Calculated properties

DFT (PBEsol) run on NaPd2 intermetallic in Fd-3m finished: ρ(300 K) = 9.7 μΩ cm
DFT (PBEsol) run on indium niobium sulfide InNbS2 in P63/mmc finished: ρ(300 K) = 58.2 μΩ cm
DFT (r2SCAN) run on Li3Pd4Pb intermetallic in P4/mmm finished: ρ(300 K) = 8.4 μΩ cm
DFT (PBEsol) run on ZrCuSi in I4/mmm finished: ρ(300 K) = 13.2 μΩ cm
DFT (PBEsol) run on thallium titanium tantalum selenide TlTiTaSe4 in P3m1 finished: ρ(300 K) = 100.6 μΩ cm
DFT (r2SCAN) run on LaPd3 intermetallic in I4/mmm finished: ρ(300 K) = 33.9 μΩ cm
DFT (PBEsol) run on rock salt ZrAs finished: ρ(300 K) = 34.6 μΩ cm; vs experiment: ZrAs (P63/mmc): resistivity = 393 μΩ cm (powder, 300 K, four-lead)
DFT (r2SCAN) run on zirconium ruthenium carbide ZrRu3C in Pm-3m finished: ρ(300 K) = 11.5 μΩ cm
DFT (r2SCAN) run on CrB-type ScSi in Cmcm finished: ρ(300 K) = 17.9 μΩ cm; vs experiment: resistivity = 30 μΩ cm (293 K)
DFT (r2SCAN) run on Li2MgGa2 intermetallic in R-3m finished: ρ(300 K) = 27.1 μΩ cm
DFT (PBEsol) run on InHf4C2S in P-6m2 finished: ρ(300 K) = 18.2 μΩ cm
DFT (r2SCAN) run on ruthenium platinum phosphide RuPtP in F-43m finished: ρ(300 K) = 4.8 μΩ cm
DFT (r2SCAN) run on barium platinum arsenide BaPtAs in P63/mmc finished: ρ(300 K) = 74.4 μΩ cm
DFT (r2SCAN) run on CaNiAl4 intermetallic in Cmcm finished: ρ(300 K) = 12.8 μΩ cm
DFT (PBEsol) run on Li2BaMg2Si2 in R-3m finished: ρ(300 K) = 65.3 μΩ cm
DFT (r2SCAN) run on zirconium mercury nitride Zr2HgN in P63/mmc finished: ρ(300 K) = 21.3 μΩ cm